r²SCAN predicts that titanium carbide (Ti2C) (space group P-3m1) has a crystallographic density Dx of 4.49 g/cc, an energy relative to competing phases of 48 meV/atom, an E_coh of 6.36 eV atom⁻¹ and a total DOS at the Fermi energy of 0.58 per eV per atom.
PBE predicts that PbAuF8 (space group C2/m) has a heat of formation of -1.3 eV atom⁻¹.
r²SCAN gives lithium cadmium germanide (Li2CdGe) (space group P6_3/mmc) a bulk modulus B0 of 41 GPa.
r²SCAN predicts that CdGeN2 (space group I-42d) has a heat of formation of -0.1 eV atom⁻¹.
r²SCAN+U predicts that Ag2CoCl4 (space group I-42m) (remark: the magnetic order is undecided) has a maximum on-site magnetic moment of 2.59 μ_B, a magnetization of 0.18 T and a lowest energy among non-FM spin configurations, referenced to FM of 0.0 meV per magnetic atom.
r²SCAN predicts that potassium zinc vanadium oxide (KZnVO4) (space group Cc) has a V/N of 16 Å³ per atom.
r²SCAN+rVV10 predicts that Cs2Cu3Zn3Se6 (space group R32) has a V/N of 24 Å³ per atom.
r²SCAN predicts that Pt2ZnAl intermetallic (space group I4/mmm) has a V/N of 14 Å³ per atom.
PBE gives HfTiMo4 intermetallic (space group F-43m) a magnetization M of 0.0 Bohr magnetons per atom.
HSEsol predicts that thallium indium sulfide (TlInS2) (space group I-4m2) has a calculated minimum direct band gap of 2.40 eV and a crystallographic density Dx of 6.29 g/cc. As measured, TlInS2 (monoclinic layered, C2/c) has a smallest direct gap of 2.28 eV (300 K, optical measurements).
r²SCAN+rVV10 gives TlHg3SbTe5 (space group R-3m) a magnetization M of 0.0 Bohr magnetons per atom.
r²SCAN+rVV10 gives K2SrPb intermetallic (space group P6_3/mmc) a modulus of rigidity of 8 GPa and an E-modulus of 21 GPa.
r²SCAN predicts that Ce2PtIn8 intermetallic (space group P4/mmm) has a heat of formation of -0.6 eV atom⁻¹.
HSE06 gives AgNbS2 (space group P63/mmc) a calculated band-gap energy of 0.4 eV.
HSE06 predicts that thallium gold iodide (TlAu3I4) (space group P-1) has a calculated minimum direct band gap of 2.57 eV.
r²SCAN gives matlockite-type SrBrF a magnetization M of 0.0 Bohr magnetons per atom.